trigonal BaRuSbO₆ (P312, #149) by r2SCAN -> calculated largest gap near EF 0.675 eV, calculated energy gap between occupied and unoccupied states 0.675 eV
monoclinic CsNbP₂O₈ (C2/m, #12) by DSH -> calculated largest gap near EF 6.371 eV, calculated energy gap between occupied and unoccupied states 6.371 eV
zinc blende MgS, V(Mg)⁰ center, 54-atom cell by r²SCAN+D3(BJ) -> calculated largest gap near EF 3.479 eV, calculated energy gap between occupied and unoccupied states 0.000 eV
hexagonal SrTa₄O₁₁ (P6₃22, #182), Cd(Ta) center (site 2 of 2), 1 in 8 by HSE06 -> calculated largest gap near EF 3.357 eV, calculated energy gap between occupied and unoccupied states 0.000 eV
monoclinic ordered GeS₀.₃₇₅Se₀.₁₂₅Te₀.₅ (Cm, #8) by HSE06 -> calculated largest gap near EF 0.799 eV, calculated energy gap between occupied and unoccupied states 0.799 eV
tetragonal AgGaGeSe₄ (I4̄, #82), V(Ga)⁰ center, 56-atom cell by DD-RSH-CAM -> calculated largest gap near EF 1.591 eV, calculated energy gap between occupied and unoccupied states 1.591 eV, cell spin magnetic moment 1 μB, maximum local spin moment 0.303 μB [measured: undoped Ag0.5Ga0.5Ge0.5Se2 (alloy, I-42d): band gap 2.01 eV (UV-Vis diffuse reflectance)]
tetragonal Nb₂Co₂GaSb (I4̄2d, #122), vanadium-on-Nb substitution, 1 in 8 by HSE06 -> calculated largest gap near EF 1.204 eV, calculated energy gap between occupied and unoccupied states 1.204 eV
orthorhombic Sr₃Sn₂O₇ (Cmcm, #63), K(Sr) center (5-fold site), 1 in 12 by PBEsol (remark: doubtful: the moment doesn't fit the electron count, so bands are partly filled on this k-mesh) -> calculated largest gap near EF 2.382 eV, calculated energy gap between occupied and unoccupied states 0.000 eV
chalcopyrite CuAlTe₂, Ti(Cu) center, 1 in 8 by HSE06 (remark: doubtful) -> calculated largest gap near EF 0.477 eV, calculated energy gap between occupied and unoccupied states 0.477 eV [measured: undoped CuAlTe2 (chalcopyrite, I-42d): band gap 2.06 eV (300 K)]
monoclinic ordered PbCdS₁.₅Te₀.₅ (Pm, #6), V(Cd)⁰ center (next to 3 S and 1 Te), 32-atom cell by HSE06 -> calculated largest gap near EF 1.633 eV, calculated energy gap between occupied and unoccupied states 0.000 eV
orthorhombic Ca₂CoCuN₂ (Pmmm, #47), V(Co)⁰ center, 24-atom cell by HISS (remark: doubtful) -> calculated largest gap near EF 1.773 eV
HPb2PF10 (P-1) by GW (G0W0@r²SCAN) -> calculated largest gap near EF 8.478 eV, calculated energy gap between occupied and unoccupied states 8.478 eV
Fr4OCl2 (I4/mmm), N substituting for O, 1 in 5 by HSE06 (remark: doubtful) -> calculated largest gap near EF 1.308 eV, cell spin magnetic moment 3 μB, maximum local spin moment 1.112 μB
monoclinic Ga₂O₃ by HISS -> calculated largest gap near EF 5.531 eV, calculated energy gap between occupied and unoccupied states 5.531 eV [measured: band gap 4.8 eV (approximate)]
Cs2TeO3 (P3), Ga substituting for Te, 1 in 6 by DD-r²SCANH (remark: doubtful) -> calculated largest gap near EF 3.233 eV
K3BiO4 (P-1), neutral O vacancy (site 1 of 4), 32-atom cell by HSE06 -> calculated largest gap near EF 2.075 eV, calculated energy gap between occupied and unoccupied states 2.075 eV
orthorhombic BiNO₄ (Aem2, #39), V(O)⁰ center (site 1 of 3), 48-atom cell by DD-r²SCANH -> calculated largest gap near EF 3.134 eV, calculated energy gap between occupied and unoccupied states 3.134 eV
rhombohedral Li₃CuCl₄ (R3m, #160) by DD-RSH-CAM -> calculated largest gap near EF 6.589 eV, calculated energy gap between occupied and unoccupied states 6.589 eV
monoclinic La₃Y₂ScO₉ (Cm, #8), Ti(Y) center (site 2 of 2), 1 in 4 by B3LYP -> calculated largest gap near EF 2.863 eV, cell spin magnetic moment 1 μB, maximum local spin moment 0.662 μB
monoclinic Y₂ZnO₄ (C2/m, #12) by LDA -> calculated largest gap near EF 3.056 eV, calculated energy gap between occupied and unoccupied states 3.056 eV
ZnN6 (P1), Ge substituting for Zn, 1 in 4 by HSE06 -> calculated largest gap near EF 4.098 eV, calculated energy gap between occupied and unoccupied states 4.098 eV
monoclinic MgCu₂SiSe₃Te (Cm, #8), Sb(Si) center, 1 in 4 by r²SCAN+D3(BJ)-ATM -> calculated largest gap near EF 0.905 eV, calculated energy gap between occupied and unoccupied states 0.000 eV
monoclinic Y₃Sc₄InN₈ (Cm, #8), V(Sc)⁰ center (site 1 of 4), 32-atom cell by TPSSh (remark: doubtful: the moment doesn't fit the electron count, so bands are partly filled on this k-mesh) -> calculated largest gap near EF 1.062 eV, calculated energy gap between occupied and unoccupied states 0.000 eV, cell spin magnetic moment 1.5 μB, maximum local spin moment 0.260 μB
trigonal Cd₂HgZn₃S₆ (P3m1, #156) by RS-DDH -> calculated largest gap near EF 2.037 eV, calculated energy gap between occupied and unoccupied states 2.037 eV